SbScO3 (R3m) by DFT (LDA) → volume 14 Å3/atom
Li2BaS2 (I4/mmm) by DFT-HSE06 → volume 20 Å3/atom
Bi3SbSe2Te4 (R3m) by rVV10 → volume 33 Å3/atom
MgNbN2 (R-3m) by PET-OMat-S (machine-learned potential) → volume 11 Å3/atom
Mg3BAsO3 (P6_3/mmc) by SevenNet-l3i5 (machine-learned potential) → volume 14 Å3/atom
SrCaTi2SnO8 (Cm) by rigid-ion Morse (force field) → volume 14 Å3/atom
HgTeSeS (C2/m) by HSE06+D3 → volume 27 Å3/atom
VW (Cmmm) by HSEsol → volume 14 Å3/atom
YZrSn4 (F-43m) by DFT-PBEsol → volume 25 Å3/atom
HfPdNiAl (F-43m) by TPSS → volume 15 Å3/atom
wurtzite GaSb (P63mc) by DFT-PBEsol → volume 28 Å3/atom
CdZn4S5 (R3m) by DFT-PBEsol → volume 20 Å3/atom
tin selenide (I4/m) by rVV10 → volume 34 Å3/atom; vs experimental value: SnSe (Fm-3m): volume = 27.27 Å³/atom (diffraction)
KAuS (Cmcm) by DFT (LDA) → volume 25 Å3/atom; vs experimental value: volume = 26.89 Å³/atom (diffraction)
Cd2MgS2Te (P3m1) by DFT (LDA) → volume 26 Å3/atom
Mg2SnTe3 (Immm) by DFT-PBEsol → volume 28 Å3/atom
C2HgN2Se2 (P2_1/c) by r²SCAN+D3(BJ) → volume 21 Å3/atom
MoRhPt2Al4 (P4mm) by DFT-HSE06 → volume 14 Å3/atom
Ti2AuAgAl2 (P-6m2) by SCAN+rVV10 → volume 16 Å3/atom
PbNbNO2 (I4cm) by DFT-PBEsol → volume 14 Å3/atom
zinc silicon nitride (R3m), -0.5% (10-10) biaxial strain by r²SCAN+D3(BJ) → volume 10 Å3/atom
Cu2PbTe3 (Imm2) by DFT (LDA) → volume 28 Å3/atom
Li2CdSiTe4 (I-42m) by DFT-r2SCAN → volume 31 Å3/atom
HfCuZn2 (F-43m) by DFT-PBEsol → volume 15 Å3/atom